{"formula": "monoclinic Ca2MgSe3", "sg": "Cc", "xc": "r²SCAN", "electron effective mass [electron masses]": 0.29}
{"formula": "monoclinic ZrS2Br2", "sg": "C2/m", "case": "+1% biaxial strain in the (001) plane", "xc": "HSE06+D3", "calculated band gap [eV]": 2.38}
{"formula": "tetragonal Cd6SeTe5", "sg": "P-4m2", "xc": "HSE", "calculated smallest direct gap [eV]": 1.529, "hole mass (harmonic mean over directions) [m_e]": 0.230}
{"formula": "tetragonal HfCu2Zn", "sg": "P4/mmm", "xc": "GGA-PBEsol", "lowest optical phonon at the zone centre (negative if imaginary) [cm⁻¹]": 80.53}
{"formula": "rhombohedral Hf3Ge3N8", "sg": "R-3m", "case": "+3% biaxial strain in the (11-20) plane, other dimensions held", "xc": "r²SCAN", "remark": "without LO-TO splitting", "highest zone-center phonon [cm⁻¹]": 808}
{"formula": "SrMg2InSn", "sg": "I4mm", "xc": "HISS+SOC", "volume [Å³ per atom]": 27.9}
{"formula": "orthorhombic Sc6AlN7", "sg": "Immm", "case": "+0.8% biaxial strain in the (001) plane", "xc": "PET-OMAD-S (machine-learned potential)", "lowest optical phonon at the zone centre (negative if imaginary) [cm⁻¹]": -62.93}
{"formula": "CaAgSb", "sg": "F-43m", "xc": "r2SCAN-L", "volume [Å³ per atom]": 26.2, "expt.": "CaAgSb (Pnma): volume 24.75 Å³/atom (diffraction)"}
{"formula": "YAu2Si2", "sg": "I4/mmm", "xc": "PET-OMat-S (machine-learned potential)", "volume [Å³ per atom]": 18.7}
{"formula": "Rb2Li2ZnCdSe4", "sg": "C222", "xc": "r2SCAN+D3(BJ)-ATM", "electron effective mass [electron masses]": 0.22}
{"formula": "tetragonal La2CuZnN", "sg": "P4/mmm", "xc": "PET-OMat-S (machine-learned potential)", "volume [Å³ per atom]": 20.9}
{"formula": "orthorhombic Pt2IrAg", "sg": "Pmmm", "xc": "rSCAN", "density of states within about 0.2 eV of the Fermi level [states/eV per atom]": 1.182, "mean Fermi velocity [10⁵ m/s]": 2.817}
{"formula": "orthorhombic In2Al2NP3", "sg": "Amm2", "case": "-3% biaxial strain in the (001) plane", "xc": "r²SCAN", "energy relative to the unstrained cell [meV/atom]": 14.28, "mean in-plane stress, positive in tension [GPa]": -3.935}
{"formula": "Mo3WO12", "sg": "Cm", "xc": "PBE0", "calculated band gap [eV]": 3.24}
{"formula": "tetragonal AuCd2InS4", "sg": "I-42m", "xc": "SevenNet-0 (machine-learned potential)", "lowest optical phonon at the zone centre (negative if imaginary) [cm⁻¹]": -44.11}
{"formula": "cubic strontium gallate", "sg": "Fd-3m", "case": "on the lattice of SrSc2O4", "xc": "HISS", "calculated band gap [eV]": 3.87, "expt.": "unstrained SrGa2O4 (phase not stated): optical gap 4.7 eV (optical absorption)"}
{"formula": "monoclinic silver(II) fluoride", "sg": "P2_1/c", "case": "+0.5% biaxial strain in the (001) plane", "xc": "AM05", "density of states within about 0.2 eV of the Fermi level [states/eV per atom]": 0.445}
{"formula": "Sc2SSe2", "sg": "Immm", "case": "+3% biaxial strain in the (001) plane", "xc": "vdW-DF-cx", "calculated smallest direct gap [eV]": 1.237}
{"formula": "hexagonal ordered Ti0.75Zr0.25C", "sg": "P-6m2", "xc": "GGA-PBEsol", "formation energy [eV per atom]": -0.78}
{"formula": "Zr2TaCN", "sg": "C2", "case": "on the lattice of Zr2VCN", "xc": "GGA-PBEsol", "density of states within about 0.2 eV of the Fermi level [states/eV per atom]": 0.332}
{"formula": "rhombohedral ordered MgIn1.5Ga0.5O4", "sg": "R-3m", "case": "-2.4% biaxial strain in the (11-20) plane", "xc": "HSE", "calculated band gap [eV]": 3.76}
{"formula": "tetragonal ordered GaP0.2As0.8", "sg": "I-4m2", "xc": "GGA-PBEsol", "lowest optical phonon at the zone centre (negative if imaginary) [cm⁻¹]": 60.49}
{"formula": "orthorhombic Al3As2P", "sg": "Imm2", "xc": "N12", "longitudinal speed of sound in a polycrystal [km/s]": 6.465, "transverse speed of sound in a polycrystal [km/s]": 3.660, "elastic Debye temperature [K]": 436.6}
{"formula": "tetragonal TiPt2Ag", "sg": "I4/mmm", "xc": "LAK", "calculated band gap [eV]": 0.00}